Calculated properties

formula	space group	system	method	remark	mean atomic volume [Å³/atom]	measured
CaMoSe4	I4_1/a	-	PBEsol	-	26.5	-
D0c Pt3Al	-	-	HSE06	-	14.6	-
HfNiP	P6_3/mmc	-	PBEsol	-	14.1	-
MgK2ZnF6	Fm-3m	-	r2SCAN	-	12.9	-
MoPtCu	P-6m2	-	BLYP	-	15.0	-
AgSn4	I4/mmm	-	r2SCAN	-	25.2	-
orthorhombic WO3	Pbcn	+0.5% axial strain in the [100] direction	CHGNet 0.3.0 (machine-learned potential)	-	14.5	unstrained WO3 (P21/c): volume 13.22 Å³/atom (diffraction)
epsilon-Bi2O3	-	-	r2SCAN	-	18.2	volume 17.62 Å³/atom (293 K, diffraction)
Al6P3AsSb2	P3m1	-	PET-OMAD-S (machine-learned potential)	-	23.5	-
Mg2CdAu3Zn2	Immm	-	r2SCAN+rVV10	-	17.0	-
PNO	Cc	-	LDA	-	11.8	-
In2GaAlSb2As2	P1	-	HISS+SOC	-	28.0	-
La2GaSbTe6	Cm	-	HSE06+D3(BJ)	doubtful: this method may have relaxed the cell to another structure than the given one	33.7	-
MnPd2In	Fm-3m	at 5 GPa	rMS-RPBEl	-	15.7	-
TiNb2Pt	Ama2	-	LDA	-	16.1	-
Cu2HgSnSeSTe2	P1	-	PET-OMAD-S (machine-learned potential)	-	25.8	-
CdI2-type VTe2	-	-	rVV10	-	26.6	VTe2 (C2/m): volume 24.47 Å³/atom (diffraction)
WMoTiC3	P-6	-	BEEF-vdW	-	10.6	-
wurtzite InP	-	ε_biax = -3% in the (10-10) plane	optB88-vdW	-	25.9	unstrained InP (F-43m): volume 25.03 Å³/atom (diffraction)
Ru2NiAl3	P4/mmm	-	HSE06	-	12.8	-
Pb4S3Se	I4/mmm	-	r2SCAN	-	27.4	-
Ti3Sn	Pm-3m	-	r2SCAN-L	-	17.9	-
AgF	I4/mmm	-	r2SCAN+rVV10	-	15.0	AgF (Fm-3m): volume 14.89 Å³/atom (diffraction)
WMoIrPt	Pmmm	-	PET-OMat-S (machine-learned potential)	-	15.2	-